{"formula": "CdTiSb₂", "sg": "R3m", "xc": "SevenNet-0 (machine-learned potential)", "remark": "doubtful: it relaxed to a cell whose proportions differ from the given one's by over 8%", "heat of formation [eV atom⁻¹]": 0.06}
{"formula": "Ba₂OS", "sg": "R-3m", "case": "-1% biaxial strain in the (0001) plane", "xc": "HSE06@PBE", "calculated direct band gap [eV]": 3.109}
{"formula": "TaPtNi2Si4", "sg": "Pm", "xc": "revTPSS", "remark": "doubtful: it includes the strain energy of another functional's geometry", "heat of formation [eV atom⁻¹]": -0.41}
{"formula": "LiMgAuSn", "sg": "F-43m", "xc": "r²SCAN", "average DOS within approximately ±0.2 eV of the Fermi level [states/eV per atom]": 0.144}
{"formula": "ZrSiC₂", "sg": "R3m", "xc": "r²SCAN", "remark": "without LO-TO splitting", "maximum zone-center phonon frequency (no LO-TO splitting) [cm^-1]": 778}
{"formula": "ordered In₀.₂₅Ga₀.₅Al₀.₂₅P", "sg": "Pm", "xc": "HSE06@PBE", "calculated energy band gap [eV]": 1.85}
{"formula": "K₂BiPb₃", "sg": "R-3m", "xc": "GGA-PBEsol", "remark": "doubtful", "average DOS within approximately ±0.2 eV of the Fermi level [states/eV per atom]": 0.480}
{"formula": "Nb₃HfO₈", "sg": "C222", "case": "on the lattice of Nb3VO8", "xc": "GGA-PBEsol", "average distance from each atom to its closest neighbor [angstrom]": 1.968, "mean Hf-site bond distance (CN = 6) [angstrom]": 2.037}
{"formula": "Cu₆InSn", "sg": "P4/mmm", "case": "-1% biaxial strain in the (001) plane", "xc": "GGA-PBE", "mean atomic volume [Å³/atom]": 14.4}
{"formula": "NaBiHf₂O₆", "sg": "R3", "case": "on the lattice of NaBiTi2O6", "xc": "GGA-PBEsol", "electron band mass [m0]": 0.53}
{"formula": "Al3NPAs", "sg": "P3m1", "case": "+2% biaxial strain in the (0001) plane", "xc": "PBEsol0", "calculated energy band gap [eV]": 0.80}
{"formula": "ordered BaZr₀.₅Ti₀.₅O₃", "sg": "P4/mmm", "observed": "BaZr0.5Ti0.5O3 (alloy, Pm-3m): band gap 3.3 eV (diffuse reflectance)", "xc": "LDA+U", "calculated energy band gap [eV]": 2.14}
{"formula": "ordered Ca₀.₅Sr₀.₅TiO₃", "sg": "Fm-3m", "xc": "GGA-PBE", "remark": "doubtful: it includes the strain energy of another functional's geometry", "heat of formation [eV atom⁻¹]": -3.12}
{"formula": "In6SbAs2P3", "sg": "P31m", "case": "+2% biaxial strain in the (0001) plane", "xc": "PET-MAD-S 1.6 (machine-learned potential)", "lowest optical phonon frequency at Γ (imaginary shown as negative) [cm^-1]": 48.29}
{"formula": "CoPt₃Al₆", "sg": "P3m1", "xc": "EAM (force field)", "mean atomic volume [Å³/atom]": 15.9}
{"formula": "CoNi2Si6", "sg": "Immm", "xc": "GGA-PBE", "mean atomic volume [Å³/atom]": 13.1}